NiSb₂ (Pnnm), biaxial ε_∥ = -0.8%, (010) plane by PBEsol → electronic density of states near the Fermi level (within about 0.2 eV) 0.410 states/eV per atom, strain energy 1.704 meV/atom, average in-plane stress (tensile positive) -1.621 GPa
WZrC₂ (R3̄m) by r2SCAN → electronic density of states near the Fermi level (within about 0.2 eV) 0.272 states/eV per atom, average Fermi velocity 6.176 10⁵ m/s
orthorhombic RuB₂ by SCAN → electronic density of states near the Fermi level (within about 0.2 eV) 0.196 states/eV per atom
face-centered cubic Co by PBE → electronic density of states near the Fermi level (within about 0.2 eV) 1.192 states/eV per atom, average Fermi velocity 3.674 10⁵ m/s, spin polarization ratio near the Fermi energy -74.48 %, Hill-averaged shear modulus G_H 101.7 GPa, VRH-averaged elastic modulus E 263.4 GPa, elastic stiffness coefficient c11 293.3 GPa; vs observed: Young's modulus = 199.7 GPa (β (fcc), 298 K), C11 = 225 GPa (298 K); Co (ε, hexagonal, P63/mmc): shear modulus = 76 GPa
rock-salt GeC (Fm-3m) by LDA → electronic density of states near the Fermi level (within about 0.2 eV) 0.414 states/eV per atom, average Fermi velocity 6.872 10⁵ m/s, total energy with respect to the P63/mmc structure 221.0 meV/atom
V3S2 (R32), on the lattice of Ni3S2 by LDA → electronic density of states near the Fermi level (within about 0.2 eV) 1.047 states/eV per atom
Fe₄N (Pm3̄m) by vdW-DF-C09 → electronic density of states near the Fermi level (within about 0.2 eV) 1.304 states/eV per atom, spin polarization ratio near the Fermi energy -34.79 %, maximum site-projected spin moment 2.906 Bohr magnetons; vs observed: ordered moment = 3 μB (for Fe, corner site)
In₂NSb (P4̄m2) by LDA (remark: doubtful) → electronic density of states near the Fermi level (within about 0.2 eV) 0.385 states/eV per atom, average Fermi velocity 5.431 10⁵ m/s
RuIr (P-3m1) by PBEsol → electronic density of states near the Fermi level (within about 0.2 eV) 0.872 states/eV per atom, average Fermi velocity 5.226 10⁵ m/s
SrInN (P4₂/mmc) by TPSS → electronic density of states near the Fermi level (within about 0.2 eV) 0.490 states/eV per atom
ordered YTe₀.₅Se₀.₅ (R3̄m) by PBE → electronic density of states near the Fermi level (within about 0.2 eV) 0.432 states/eV per atom
C15 ScAl2 (Fd-3m) by r2SCAN → electronic density of states near the Fermi level (within about 0.2 eV) 0.556 states/eV per atom
Ti₂SnTeS₂Se₃, two-dimensional crystal by PBEsol → electronic density of states near the Fermi level (within about 0.2 eV) 0.298 states/eV per atom
Sn₂Ti (I4/mcm), lattice fixed to that of MnSn₂ by r2SCAN → electronic density of states near the Fermi level (within about 0.2 eV) 0.593 states/eV per atom
SnSi₄C₂Ge₃ (Cm) by AM05 → electronic density of states near the Fermi level (within about 0.2 eV) 0.063 states/eV per atom
CuAl (P4/mmm) by LDA → electronic density of states near the Fermi level (within about 0.2 eV) 0.288 states/eV per atom, average Fermi velocity 8.836 10⁵ m/s, direction-averaged ω_p 7.907 eV, ħω_p,ab 7.362 eV, ω_p ∥ c 8.897 eV, orientationally averaged ρλ figure of merit 8.683 10⁻¹⁶ Ω m²
OsNbLi₂S₆ (R3̄), P = 8 GPa by PBE → electronic density of states near the Fermi level (within about 0.2 eV) 0.643 states/eV per atom
Rh₃MnB₂C₂ (P6̄m2), -1.2% [0001] uniaxial strain by r2SCAN → electronic density of states near the Fermi level (within about 0.2 eV) 0.263 states/eV per atom
ZnCuNiTi (P4mm) by AM05 → electronic density of states near the Fermi level (within about 0.2 eV) 0.779 states/eV per atom, average Fermi velocity 2.924 10⁵ m/s
Hg2PBr (R-3m) by PBE+D3(BJ) → electronic density of states near the Fermi level (within about 0.2 eV) 0.323 states/eV per atom, average Fermi velocity 6.412 10⁵ m/s
MoSbBr (P6̄m2) by LDA → electronic density of states near the Fermi level (within about 0.2 eV) 1.034 states/eV per atom
Co₃Rh (Cmmm) by LDA → electronic density of states near the Fermi level (within about 0.2 eV) 1.425 states/eV per atom, spin polarization ratio near the Fermi energy -47.48 %, maximum site-projected spin moment 1.814 Bohr magnetons
NbTaPdSe₆, two-dimensional crystal by LDA → electronic density of states near the Fermi level (within about 0.2 eV) 0.189 states/eV per atom
L12 Pd₃Fe (Pm3̄m), biaxial ε_∥ = +1.6%, (110) plane by PBE → electronic density of states near the Fermi level (within about 0.2 eV) 0.848 states/eV per atom, average Fermi velocity 3.066 10⁵ m/s, spin polarization ratio near the Fermi energy -46.67 %, maximum site-projected spin moment 3.320 Bohr magnetons, strain energy 7.227 meV/atom, average in-plane stress (tensile positive) 4.481 GPa; vs observed: unstrained Pd3Fe (Cu3Au (L1_2) type, ordered, Pm-3m): ordered moment = 3 μB (for Fe, extrapolated to 0 K, neutron diffraction and magnetization)